compound	space group	method	result	measured
magnesium orthosilicate	I$\bar{4}$2d	HSE06 hybrid DFT	calculated lowest direct bandgap 6.44 eV	Mg2SiO4 (forsterite, Pnma): band gap = 8.4 eV (single crystal)
Ga$_2$Te	P4$_2$/ncm	r2SCANh	calculated lowest direct bandgap 0.95 eV; calculated band gap including spin-orbit coupling 0.95 eV; volumetric mass density 5.21 g/cm³; formation energy ΔE$_{cp}$ relative to the most competing phases 13 meV per atom	-
BaPbMnReO6	Imm2	r2SCAN meta-GGA	calculated lowest direct bandgap 0.39 eV	-
reidite (zirconium silicate)	-	HSE06 hybrid DFT	calculated lowest direct bandgap 6.08 eV	-
CdAlSiAs$_3$	Cm	HSE06 hybrid DFT	calculated lowest direct bandgap 0.74 eV; calculated band gap including spin-orbit coupling 0.67 eV	-
CsMnBi	P4/nmm	HSE06 hybrid DFT	calculated lowest direct bandgap 1.27 eV	-
magnesium cyanamide	I$\bar{4}$2d	r2SCAN+rVV10	calculated lowest direct bandgap 4.30 eV	-
K$_4$Pd$_2$PoSe$_2$S	Cm	vdW-DF-cx	calculated lowest direct bandgap 1.07 eV	-
KPdF$_5$	P2$_1$2$_1$2$_1$	HSE06 hybrid DFT	calculated lowest direct bandgap 3.68 eV	-
Al2WSiON4	P3m1	HSE06 hybrid DFT	calculated lowest direct bandgap 2.14 eV	-
In3AlAs4	P-43m	HSE06 hybrid DFT	calculated lowest direct bandgap 1.04 eV	-
LiMgBr$_3$	R$\bar{3}$	HSE06 hybrid DFT	calculated lowest direct bandgap 5.59 eV	-
CdBe2Te3	Cc	HSE06 hybrid DFT	calculated lowest direct bandgap 2.97 eV	-
ordered BeSe$_{0.5}$S$_{0.5}$	P$\bar{4}$m2	r2SCAN meta-GGA	calculated lowest direct bandgap 3.22 eV	-
LiVWS$_4$	Pmma	HSE06 hybrid DFT	calculated lowest direct bandgap 1.51 eV; calculated band gap including spin-orbit coupling 1.17 eV	-
Si$_3$As$_4$O$_{12}$	C2	HSE06 hybrid DFT	calculated lowest direct bandgap 4.93 eV; calculated band gap including spin-orbit coupling 4.67 eV	-
B3N2	I-43d	HSE06 hybrid DFT	calculated lowest direct bandgap 2.75 eV; volumetric mass density 2.31 g/cm³; formation energy ΔE$_{cp}$ relative to the most competing phases 600 meV per atom	-
Ga$_2$HfSnO$_7$	P$\bar{1}$	HSE06 hybrid DFT	calculated lowest direct bandgap 4.57 eV; volumetric mass density 7.17 g/cm³; formation energy ΔE$_{cp}$ relative to the most competing phases 73 meV per atom	-
Sr$_4$PtBi$_2$	I$\bar{4}$2d	HSE06 hybrid DFT	calculated lowest direct bandgap 1.00 eV	-
SrSnS$_2$	Pm	HSE06 hybrid DFT	calculated lowest direct bandgap 1.04 eV	-
stannite CZTSe	-	HSE06 hybrid DFT	calculated lowest direct bandgap 0.69 eV; volumetric mass density 5.55 g/cm³; formation energy ΔE$_{cp}$ relative to the most competing phases -9 meV per atom	density = 5.675 g/cm³ (stannite, 300 K, X-ray); Cu2ZnSnSe4 (I-4): band gap = 1.0 eV
TaNbSiTe$_4$	P2$_1$/c	HSE06 hybrid DFT	calculated lowest direct bandgap 0.46 eV	-
EuTa$_2$WS$_6$	Amm2	HSE06 hybrid DFT	calculated lowest direct bandgap 0.26 eV	-
Ga$_3$AlSb$_2$As$_2$	P$\bar{4}$m2	HSE06 hybrid DFT	calculated lowest direct bandgap 0.99 eV	-